Simulation summary

MgHg2S3 [Cc] / r²SCAN+D4 / ΔE$_f$: -0.7 eV atom⁻¹
Si$_4$CSn$_3$ [Pmm2], +2% (001) biaxial strain / HSE06 / computed band gap: 0.0 eV
SrCoCdGa$_2$ [P4/mmm], in the unit cell of SrCoZnGa$_2$ / r²SCAN / spin polarisation near the Fermi level: 51.86 % / largest on-site spin moment: 0.822 μB
Hg$_3$Bi$_2$S$_2$Cl$_8$ [C2/m], +1.6% (100) biaxial strain / LDA / electron effective mass m*: 1.21 m_0
MnPt4Cu3 [Pmmm] / LDA / density of states N(E) averaged over approximately E$_F$ ± 0.2 eV: 0.699 states/eV per atom / spin polarisation near the Fermi level: 34.16 % / largest on-site spin moment: 3.420 μB
moganite (silica), uniaxial [100] strain of -3% / PBEsol / average volume per atom: 13 A^3/atom; vs observed: unstrained SiO2 (C2/c): volume 12.67 Å³/atom (298 K, diffraction)
Ti$_3$Co$_5$Al$_2$ [P4/mmm] / PET-OMat-S (machine-learned potential) / elastic stiffness c44: 86.23 GPa / Poisson's ratio (Voigt–Reuss–Hill average): 0.296 / polycrystalline longitudinal elastic wave velocity v$_l$: 6.414 km s⁻¹ / polycrystalline transverse sound velocity: 3.451 km s⁻¹ / Debye temperature from elastic constants: 492.4 K
Hf$_2$Pt$_2$S$_3$Se$_5$ [Pm] / HSE06 / computed smallest direct gap: 0.972 eV / optical transition energy (median): 3.415 eV
PtZn$_7$ [Fm$\bar{3}$m], +1.5% (110) biaxial strain / PBEsol+SOC / density of states N(E) averaged over approximately E$_F$ ± 0.2 eV: 0.255 states/eV per atom
BaCaTi$_2$O$_6$ [Pmm2], under biaxial strain of +2.4% in the (100) plane, other dimensions fixed / PBEsol / strain energy: 10.89 meV/atom / mean in-plane stress σ$_∥$ (positive = tensile): 5.442 GPa
FeB-type manganese monoboride, ↑↑↓↓ spin order / PBEsol / average volume per atom: 8 A^3/atom; vs observed: MnB (Pnma): volume 8.58 Å³/atom (diffraction)
Ba$_2$SrI$_6$ [P$\bar{6}$2m] / PBEsol / average volume per atom: 38 A^3/atom